Within r2SCAN, Ti6V7C12 (space group R-3) is found to have a shear modulus of 196 GPa and a Young's modulus of elasticity of 473 GPa.
kagome iron monostannide (space group P6/mmm, #191) was studied in r2SCAN, where its average volume per atom equals 18.4 Å³ per atom. Measurements on it find a volume of 18.15 Å³/atom (diffraction).
Within r²SCAN+rVV10, trigonal Zn3PtYSr2K (space group P3m1, #156) is found to have an average volume per atom of 32.6 Å³ per atom.
Within r2SCAN, cubic Pd16Sc6Ge7 (space group Fm-3m, #225) is found to have an average volume per atom of 16.3 Å³ per atom.
Within r2SCAN, rhombohedral sodium peroxide (space group R-3m, #166) is found to have an E_form of -0.81 eV atom⁻¹. Measurements on Na2O2 (hexagonal, P-62m) find a formation enthalpy of -513.2 kJ/mol (298 K).
orthorhombic Pd2LaBa (space group Pmmn, #59) was studied in r²SCAN+rVV10, where its theoretical density equals 7.36 g/cm3, its energy relative to the most stable decomposition products equals 9 meV/atom, its cohesive energy E_c equals 4.53 eV atom⁻¹ and its density of states at the Fermi energy equals 0.71 per eV per atom.
Within r2SCAN, cubic monocalcium aluminate (space group Fd-3m, #227) is found to have a bulk modulus B_0 of 178 GPa.
Within r2SCAN, double perovskite NbSmSr2O6 is found to have a theoretical density of 5.88 g/cm3 and an energy relative to the most stable decomposition products of -10 meV/atom.
Within r2SCAN, orthorhombic Co3Hf (space group Cmcm, #63) is found to have a theoretical density of 11.38 g/cm3, an energy relative to the most stable decomposition products of 151 meV/atom, a cohesive energy E_c of 5.23 eV atom⁻¹ and a density of states at the Fermi energy of 0.66 per eV per atom.
rhombohedral Sc3CoO6 (space group R-3, #148) was studied in r2SCAN, where its magnetization M equals 0.00 Bohr magnetons per atom.
Within r2SCAN, rhombohedral Hf2Y2N3F2 (space group R-3m, #166) is found to have a theoretical density of 8.62 g/cm3, an energy relative to the most stable decomposition products of 147 meV/atom, a cohesive energy E_c of 6.63 eV atom⁻¹ and a density of states at the Fermi energy of 0.29 per eV per atom.
orthorhombic Be4Au3Pd2Rh (space group Amm2, #38) was studied in r2SCAN, where its magnetization M equals 0.00 Bohr magnetons per atom.
Within HSE06, orthorhombic Pt3BaO6 (space group Cmmm, #65) is found to have a calculated smallest direct band-gap energy E_g,dir of 0.73 eV.
monoclinic Pd4LaBa3 (space group P21/m, #11) was studied in r2SCAN, where its shear modulus equals 15 GPa and its Young's modulus of elasticity equals 39 GPa.
Within r2SCAN, monoclinic CoLi2N (space group C2/m, #12) is found to have a calculated energy gap of 0.07 eV.
monoclinic Ir23Nd4La6 (space group C2/m, #12) (slab: large) was studied in RPBE (remark: −1.57 eV on another face), where its O adsorption energy (RPBE) equals -0.77 eV.
orthorhombic NbTi3C4 (space group Cmmm, #65) was studied in r2SCAN (remark: −0.41 eV on another face), where its ΔE_H* (r2SCAN) equals -0.16 eV.
tetragonal MgSm2Ge2 (space group P4/mbm, #127) was studied in r2SCAN (remark: 4f moments left out), where its magnetization M equals 0.00 Bohr magnetons per atom.
monoclinic In12Tl2Mg5Si5Sb4P20 (space group C2, #5) was studied in r2SCAN, where its theoretical density equals 4.31 g/cm3 and its cohesive energy E_c equals 3.35 eV atom⁻¹.
Within r2SCAN, trigonal Ir9Si5 (space group P-3m1, #164) is found to have a shear modulus of 84 GPa and a Young's modulus of elasticity of 228 GPa.
Within r²SCAN+rVV10, the (101) facet of tetragonal ZnCuAgSiS4 (space group I-4, #82) is found to have a surface formation energy of 0.68 J/m2.
Within HSE06, trigonal SiOS3 (space group P31, #144) is found to have a calculated smallest direct band-gap energy E_g,dir of 3.79 eV.
Within r2SCAN, Nb4N5 (space group P-4m2) is found to have an average volume per atom of 10.7 Å³ per atom. As measured, Nb4N5 (I4/m) has a volume of 11.28 Å³/atom (diffraction).
The (111) facet of CrB-type PtHf was studied in r2SCAN, where its surface formation energy equals 1.72 J/m2.
Within r2SCAN, the (001) surface of LuTi4C2O4 (space group P2/m) is found to have a surface formation energy of 1.61 J/m2.
Within r2SCAN, monoclinic Ru3SrO6 (space group C2/m, #12) is found to have a theoretical density of 5.98 g/cm3, an energy relative to the most stable decomposition products of 105 meV/atom, a cohesive energy E_c of 5.23 eV atom⁻¹ and a density of states at the Fermi energy of 0.06 per eV per atom.
A Va_Ag^{0} center in tetragonal SnAg2Ba8Te5 (space group I4/mmm, #139) (in the silver-rich limit) was studied in r²SCAN+rVV10, where its ΔE_f equals -0.02 eV.
monoclinic Sn2Ru8Fe2Ti5Si3 (space group C2/m, #12) was studied in r²SCAN+rVV10, where its theoretical density equals 9.04 g/cm3, its energy relative to the most stable decomposition products equals 50 meV/atom and its cohesive energy E_c equals 6.19 eV atom⁻¹.
Within r2SCAN, monoclinic LiNb2O4H (space group P21/m, #11) is found to have a magnetization M of 0.00 Bohr magnetons per atom.
Within r2SCAN, cubic Al7Ru9 (space group Pm-3m, #221) is found to have a bulk modulus B_0 of 230 GPa.
trigonal Ir2N (space group P-3m1, #164) was studied in r²SCAN+rVV10, where its E_form equals 0.42 eV atom⁻¹.
CrFe2Pt4 (space group I4/mmm) was studied in r2SCAN, where its average volume per atom equals 14.4 Å³ per atom.